{"compound": "AlBAs2", "space_group": "P-4m2", "system": "+0.8% uniaxial strain along [001]", "method": "MS2", "energy relative to the unstrained cell [meV/atom]": 0.596, "uniaxial stress, positive in tension [GPa]": 1.337}
{"compound": "MoCu₂Br₆", "space_group": "#148", "method": "r²SCAN+rVV10", "density of states within about 0.2 eV of the Fermi level [states/eV per atom]": 0.564, "spin polarisation near the Fermi level [%]": 98.57, "largest spin moment on one atom [μB]": 1.981}
{"compound": "MgAl2O4 spinel", "space_group": "Fd-3m", "system": "+2.4% uniaxial strain along [111]", "measured": "unstrained MgAl2O4 (Fd-3m): volume 9.42 Å³/atom (diffraction)", "method": "DFT-PBEsol", "volume [Å³ per atom]": 9.7}
{"compound": "TaNb₅C₃N₃", "space_group": "#156", "method": "DFT-PBEsol", "resistivity at 300 K [μΩ cm]": 22.5}
{"compound": "AgCuAl4", "space_group": "R-3m", "system": "on the lattice of RuCuAl4", "method": "DFT-PBEsol", "resistivity from phonons at 300 K (in the basal plane) [μΩ cm]": 5.180, "resistivity from phonons at 300 K (along c) [μΩ cm]": 5.638, "electron-phonon coupling constant λ": 0.292, "electrons' mean free path at 300 K [nm]": 19.49}
{"compound": "ordered KSe₀.₅S₀.₅", "space_group": "#186", "method": "DFT (r2SCAN)", "static permittivity": 6.3}
{"compound": "Li2TlAsI6", "space_group": "R-3", "system": "+1% uniaxial strain along [0001]", "method": "DFT-PBEsol", "lowest optical phonon at the zone centre (negative if imaginary) [cm⁻¹]": 32.57, "mean electronic relative permittivity": 6.094, "long-wavelength refractive index (mean over directions)": 2.469}
{"compound": "2H-barium nickelate", "system": "uniaxially strained by -3% along [0001]", "method": "DFT (r2SCAN)", "lowest optical phonon at the zone centre (negative if imaginary) [cm⁻¹]": 60.88}